Crystal; Symmetry; System; Functional; Remark; Electron effective mass m* [m_0]; observed
orthorhombic ordered Sc0.8Al0.2N; Immm, no. 71; -; GGA-PBE; doubtful: the gap is so narrow that the bands may be inverted; 0.26; -
orthorhombic ordered InBr0.5I0.5; Amm2, no. 38; 2D sheet, N = 2 layers; DFT-LDA; -; 0.19; -
rhombohedral BiSbI6; R3, no. 146; -; PBEsol+D3(BJ); -; 0.46; -
monoclinic zinc tin trioxide (ZnSnO3); C2/m, no. 12; -; GGA-PBE; -; 0.16; -
Sc6AlGa3N10; Amm2; -; GGA-PBE; -; 0.26; -
Mg2SiGeO6; R3; -; GGA-PBEsol; -; 0.38; -
orthorhombic SnGeSi2O8; Pmmm, no. 47; -; GGA-PBEsol; -; 0.30; -
monoclinic Ga2Al2AsSb3; Cm, no. 8; -; GGA-PBE; -; 0.05; -
cubic ordered KBr0.25Cl0.75; Im-3m, no. 229; -; GGA-PBE; -; 0.39; -
rhombohedral Na2ReI6; R-3, no. 148; -; GGA-PBE; doubtful; 0.98; -
InGaS2; R3m; sheet, 3 layers; PBE+D3(BJ); -; 0.21; -
ZnCd7Te8; P3m1; -; GGA-PBE; -; 0.07; -
Pb4SO3; -; 2D sheet; GGA-PBE; -; 0.41; -
orthorhombic Mg2ZnHgSeTe3; Aem2, no. 39; -; PBEsol+D3(BJ); -; 0.10; -
ZnCdSn2As2P2; P1; -; r²SCAN; -; 0.05; -
cubic caesium lead bromide; -; -; r²SCAN; -; 0.23; -
ZnHfO3; R3c; -; GGA-PBE; -; 0.40; -
tetragonal BaCaW2O8; I-4, no. 82; -; GGA-PBE; doubtful; 2.06; -
rhombohedral Bi2Te3; R-3m; -; GGA-PBEsol; -; 0.09; electron mass = 0.58 m_e (tetradymite, density-of-states)
monoclinic Si2GeO6; C2, no. 5; -; DFT-LDA; -; 0.52; -
cubic SrTiO3; Pm-3m; -; LAK; -; 0.63; electron mass = 1.5 mₑ (a cyclotron mass, at a low temperature, by quantum oscillations, on electron-doped single crystals)
trigonal In5GaP3As3; P31m, no. 157; -; r²SCAN; -; 0.05; -
monoclinic Y6TaNbO14; C2/m, no. 12; -; r²SCAN; doubtful; 2.77; -
Sn3Se2S4; P-1; -; r2SCAN+D3(BJ); -; 0.40; -
InGa2AlO6; Cm; -; LAK; -; 0.28; -
monoclinic Be2Zn3S2Te3; Cm, no. 8; -; GLLB-SC; -; 0.20; -
monoclinic Mg2GeSnN4; Pc, no. 7; -; optB88-vdW; -; 0.21; -
rhombohedral SnPS3; R-3, no. 148; -; DFT-LDA; doubtful: differences from other cells or methods may come from unequal k-meshes, smearings or other settings; 0.38; -
monoclinic GaBAsN; Cm, no. 8; -; GGA-PBEsol; -; 0.38; -
orthorhombic Li8SiGeO8; Amm2, no. 38; -; GGA-PBEsol; -; 0.63; -
orthorhombic Na4Mg2SeS3; Fmm2, no. 42; -; PBEsol+D3(BJ); -; 0.28; -
Hf2Se3S; P-3m1; -; LAK; -; 0.47; -